DFT results

formula & space group & system & lab value & functional & remark & result \\
\hline
Y3Sc2Al3O12 & Ia-3d & - & volume = 11.55 Å³/atom (diffraction) & r2SCAN & - & volume 11.7 Å³/atom \\
AgAuS$_3$Te & P2$_1$/m & (100)-oriented surface & - & r2SCAN & - & surface energy 0.17 J/m2 \\
Hf$_2$O$_6$Th & Pnma & - & - & HSE06 & - & calculated least direct gap 6.52 eV; density 9.44 g/cm³; energy above competing phases 49 meV/atom \\
rubidium aluminate & Fd-3m & (110)-oriented surface & - & r2SCAN & - & surface energy 1.15 J/m2 \\
CTiVZn & P6$_3$mc & - & - & r2SCAN & - & shear modulus 90 GPa; Young's modulus 225 GPa \\
Mn$_2$NaSi$_2$Te$_6$ & P-31c & - & - & r2SCAN & - & largest atomic moment 4.46 μB; magnetisation 0.34 T; size of the spin polarisation at Fermi level 97 %; lead of parallel spins over the best other order 48 meV per magnetic atom \\
Rb6BaCa4Zr3O14 & C2 & - & - & HSEsol & - & volume 15.7 Å³/atom \\
F$_{30}$MgSr$_6$Th$_6$ & R-3 & (3-2-12)-oriented surface & - & r2SCAN+rVV10 & perhaps lowered by a distortion & surface energy 0.77 J/m2 \\
CsO$_2$Sc & R-3m & (11-26)-oriented surface & - & r2SCAN+rVV10 & - & surface energy 0.50 J/m2 \\
full-Heusler Fe2TaAl & Fm-3m & - & - & r2SCAN & - & density 10.55 g/cm³; energy above competing phases -37 meV/atom; cohesive energy 5.50 eV/atom \\
full-Heusler AlFe$_2$Nb & - & - & - & r2SCAN & - & bulk modulus 227 GPa \\
Zn5SbO7F & Imm2 & - & - & HSE06 & - & calculated least direct gap 3.11 eV; density 6.04 g/cm³; energy above competing phases 17 meV/atom \\
ScZrTa2C4 & P2/m & - & - & r2SCAN & - & magnetic moment 0.00 μB/atom \\
MgZr3C2N2 & P-4m2 & - & - & r2SCAN & - & density 5.91 g/cm³; energy above competing phases 62 meV/atom; cohesive energy 6.70 eV/atom; states at Fermi level 0.07 per eV per atom \\
Mo$_5$N$_9$Ta & Cm & (601)-oriented surface & - & r2SCAN & - & surface energy 2.13 J/m2 \\
Ce3N4 & I-43d & - & - & HSE06 & - & calculated band gap 2.49 eV \\
HfRh & Cmcm & (111) surface & - & r2SCAN & - & surface energy 1.85 J/m2 \\
antifluorite sodium oxide & - & - & - & TDDFT on the F centre (PBE0, in an embedded cluster) & - & mean energy of the F centre's absorption band by TDDFT 3.22 eV; photon energy of the lowest part of the F centre's band by TDDFT 3.22 eV; splitting of the F centre's band by TDDFT 0.00 eV \\
C$_6$Ge$_4$Hf$_{12}$PbTl & P3 & - & - & r2SCAN & - & magnetic moment 0.00 μB/atom \\
Hf3Ta2W2B6C4 & P-6m2 & - & - & r2SCAN & - & magnetic moment 0.00 μB/atom \\
F$_6$VZn$_2$ & P4$_2$/mnm & - & - & r2SCAN+U & the magnetic order is undecided & magnetic moment 0.33 μB/atom \\
gallium telluride & R-3m & - & GaTe (C2/m): formation enthalpy = -78 kJ/mol (298 K, calorimetry) & r2SCAN+rVV10 & - & formation energy -0.41 eV/atom \\
Ca$_4$I$_{12}$LiNaRb$_2$ & P2$_1$/c & - & - & r2SCAN+rVV10 & - & bulk modulus 18 GPa \\
inverse spinel zinc orthostannate & Imma & - & - & r2SCANh & - & formation energy -1.73 eV/atom \\